Calculated properties

DFT (PBEsol) run on tetragonal PbTiO3, +0.8% biaxial strain in the (001) plane finished: bulk modulus B_0 = 84 GPa [lab value: unstrained PbTiO3 (tetragonal perovskite, P4mm): bulk modulus = 82.4 GPa (Birch-Murnaghan fit, K0' assumed 4.0, X-ray diffraction compression)]
r2SCAN meta-GGA run on TiWCo6 (P-6m2) finished: bulk modulus B_0 = 275 GPa
DFT (PBE) run on Li4SeS (R-3m), 1 + 1 superlattice finished: bulk modulus B_0 = 37 GPa
PET-OMAD-S (machine-learned potential) run on LaAuSb2 (P4/nmm) finished: bulk modulus B_0 = 69 GPa
PET-OMAD-S (machine-learned potential) run on CdZnS2 (R3m) finished: bulk modulus B_0 = 66 GPa
DFT (PBEsol) run on Li3Sb (Fm-3m) finished: bulk modulus B_0 = 34 GPa
MACE-MPA-0 (machine-learned potential) run on NbMoCSi (P3m1) finished: bulk modulus B_0 = 212 GPa
DFT (PBEsol) run on zinc-blende ZnTe, at 1.5 GPa finished: bulk modulus B_0 = 58 GPa [lab value: ZnTe (F-43m) at ambient pressure: bulk modulus = 51 GPa]
DFT (PBEsol) run on InBP2 (P-4m2) finished: bulk modulus B_0 = 101 GPa
r2SCAN meta-GGA run on B2 BePd (Pm-3m) finished: bulk modulus B_0 = 187 GPa
DFT (PBEsol) run on B2 CoAl finished: bulk modulus B_0 = 194 GPa [lab value: bulk modulus = 162 GPa]
DFT (PBEsol) run on NiRu (P4/mmm) finished: bulk modulus B_0 = 288 GPa